Calculated properties

r2SCAN gives the (1 1 0) surface plane of AlLiTe2 (I-42d) an adsorption energy of whole H2 in r2SCAN of -0.10 eV.
r2SCAN+U predicts that BaGeF6 (R-3m) has a magnetic moment of 0.00 μB per atom.
r2SCAN+rVV10 predicts that the (001) surface of OsIn3 (P42/mnm) (remark: may be polar) has a surface energy of 1.45 J/m².
evGW0 from r2SCAN predicts that corundum-type Mg4Ta2O9 (P-3c1) has a least direct gap by evGW0 of 7.36 eV.
r2SCAN predicts that Be15S16V (R3m) has a density of 2.43 g/cm³, an energy above competing phases of 60 meV/atom and a cohesive energy of 4.56 eV/atom.
r2SCAN+rVV10 predicts that C2SeU2 (P-3m1) has a magnetic moment of 0.00 μB per atom.
RPBE gives the (101) surface of DyRu2B (Pnma) (remark: on (101), next to Dy and Ru) a barrier to splitting adsorbed N2 in RPBE of 2.02 eV, a barrier to splitting gaseous N2 in RPBE of 0.34 eV, an energy of N2's fragments side by side in RPBE of -0.54 eV and a transition-state energy for splitting N2 in RPBE of 0.344 eV.
r2SCAN gives the (0 0 1) surface plane of CdPt5 (P4/mmm) a surface energy of 1.49 J/m².
r2SCAN gives Au2GaPd5 (I4/mmm) a density of 13.42 g/cm³, an energy above competing phases of 16 meV/atom, a cohesive energy of 4.07 eV/atom and a states at Fermi level of 0.75 per eV per atom.
GLLB-SC gives Ca2CdO6Te (P21/c) a theoretical band gap in GLLB-SC of 4.22 eV. In the lab, it shows a band gap of 3.9 eV (powder, diffuse reflectance).
r2SCAN gives SmGa (Cmcm) (remark: 4f moments left out) a largest atomic moment of 0.10 μB, a magnetisation of 0.07 T, a size of the spin polarisation at Fermi level of 37 % and a lead of parallel spins over the best other order of 8 meV per magnetic atom.
r2SCAN predicts that the (0 1 0) surface plane of Bi7O18Ta3 (P1) has a surface energy of 0.76 J/m².
r2SCANh predicts that GeO32Ti7Zn16 (C2) has a formation energy of -2.32 eV per atom.
r2SCAN gives Mn2RhTe6 (P-31m) a bulk modulus of 31 GPa.
HSE06 gives ordered Cd0.25Zn0.75S (P-43m) a magnetic moment of 0.00 μB per atom.
r2SCAN gives KSbZn (P63/mmc) a formation energy of -0.52 eV per atom.
r2SCAN gives GaNi6Pr12 (Im-3) a shear modulus of 16 GPa and a Young's modulus of 44 GPa.
r2SCAN predicts that PbHf24Ge7O64 (P-42m) has a density of 9.55 g/cm³, an energy above competing phases of 23 meV/atom and a cohesive energy of 7.06 eV/atom.
the study of a defect (r2SCAN, against HSE06's band edges) predicts that interstitial Li in Cu2In2SeS3 (C2) has a defect's formation energy in mid-gap, under the growth that favours it of 0.88 eV and an interstitial's formation energy in mid-gap, from its element of -1.09 eV.
BEEF-vdW against the same mixture relaxed again gives Al5Ni2Ta (I4/mmm) (compare: mixture) an energy in BEEF-vdW above the mixture of its competing phases of 37 meV per atom.
r2SCAN+rVV10, against HSE06's band edges predicts that a Sn_Te center in ordered Mg0.25Cd0.75Te (Amm2) has a defect's donor level, below the conduction-band bottom of 1.26 eV, a peak of the defect's emission of 0.95 eV and a defect's classical barrier to capture of 0.72 eV.
r2SCAN, with HSE06's ε∞ predicts that MnO32Zr15 (P1) has a highest vibration at Γ, with the longitudinal shift of 796 cm⁻¹.
r2SCAN gives B23GaNi32 (Pm) (NM calculation) a volume of 8.4 Å³ per atom.
r2SCAN predicts that Au2PbSb (P-6m2) has a formation energy of -0.07 eV per atom.
the study of a defect (r2SCAN+rVV10, along one configuration coordinate) predicts that Sb on Te's site in Te7O6F30 (R-3) has a defect's Huang-Rhys factor of 31.5 and a room-temperature width of the acceptor's emission band of 0.741 eV.
r2SCAN+U gives Mg3FeO4 (Pm-3m) a shear modulus of 85 GPa and a Young's modulus of 218 GPa.
a hydrogen-like model (on r2SCAN+rVV10's band mass) predicts that a Na_Ca center in anti-Ruddlesden–Popper Bi2Ca4O (remark: a hydrogen-like estimate) has a defect's acceptor level, above the valence-band top of 0.01 eV and a defect's deepest level, from the nearer band edge of 0.01 eV.
r2SCAN gives AlC2Hf4 (Cmcm) a formation energy of -0.74 eV per atom.
r2SCAN+rVV10 gives Cd4SiSe6 (Cc) a formation energy of -0.68 eV per atom.
the study of adsorption in HSE06 (starting from r2SCAN's structures) gives the (0 0 1) surface plane of Cu5Ga7Sc (Imm2) an adsorption energy of S by HSE06 of -1.572 eV.
G0W0 with spin-orbit coupling predicts that CaSnSr (Pnma) has a theoretical band gap of 0.80 eV.
r2SCAN gives MgRu2Si (Cmcm) a volume of 14.2 Å³ per atom.